crystal	space group	case	experiment	theory	remark	result
Mn3 O4	Fdd2	uniaxial strain ∥ [001]: -1.6%	unstrained Mn3 O4 (I41/amd): volume 11.25 Å³/atom (295 K, diffraction)	PET-OMat-S (machine-learned potential)	-	volume 11.9 Å³ per atom
ordered ZnS0.5Te0.5	P-4m2	-	-	GGA-PBE	-	volume 24.5 Å³ per atom
Bi2Te3-type In2Te3	R-3m	-	In2Te3 (F-43m): volume 35.18 Å³/atom (diffraction)	DFT-LDA	-	volume 29.3 Å³ per atom
Mg2 O3 Zn1	Pmmm	P = 3 GPa	-	mBJ	-	calculated band gap 4.35 eV
Mg1 O4 S1	Cmcm	-	-	rev-vdW-DF2	-	electron effective mass 0.49 electron masses
HfTaCSn	P3m1	-	-	GGA-PBE	doubtful: it includes the strain energy of another functional's geometry	formation energy 0.54 eV per atom
Mo1 Nb1 S1 Se3	P3m1	-	-	rSCAN	-	density of states within about 0.2 eV of the Fermi level 0.438 states/eV per atom
ordered Ga0.5Al0.5N	P3m1	P3m1 ordering, 38% unlike pairs	-	SevenNet-0 (machine-learned potential)	-	volume 11.2 Å³ per atom
InNbO4	Cmmm	+2% biaxial strain in the (001) plane	-	DFT-LDA	-	hole mass (harmonic mean over directions) 1.962 m_e; energy relative to the unstrained cell 9.823 meV/atom; mean in-plane stress, positive in tension 6.260 GPa
Rh1 Ru11	Amm2	(010)-plane biaxial strain: +2.4%	-	optB86b-vdW	-	density of states within about 0.4 eV of the Fermi level 0.910 states/eV per atom
Al2 Cu1 Rh1	Fm-3m	-	-	MACE-MPA-0 (machine-learned potential)	without LO-TO splitting	highest zone-center phonon 306 cm⁻¹
TaNbN2	P-62m	+3% shear strain between [1-100] and [0001]	-	GGA-PBE	-	mean distance to the nearest neighbour 2.208 Å; shortest distance from N to its first shell of neighbours 2.207 Å; longest distance from N to its first shell of neighbours 2.268 Å
Hg2Zn3S4Se	R3m	-	-	PET-MAD-S 1.6 (machine-learned potential)	-	elastic constant C44 19.90 GPa
Al2TeSe	-	sheet, +1% biaxial strain in its plane	-	PBE0@PBE	doubtful	electron affinity 3.14 eV
Ga2 In1 Lu1 O6	Cm	-	-	SevenNet-l3i5 (machine-learned potential)	-	lowest optical phonon at the zone centre (negative if imaginary) 81.71 cm⁻¹
InGaP2	Cm	at 2 GPa	-	PBE+D3	-	volume 22.8 Å³ per atom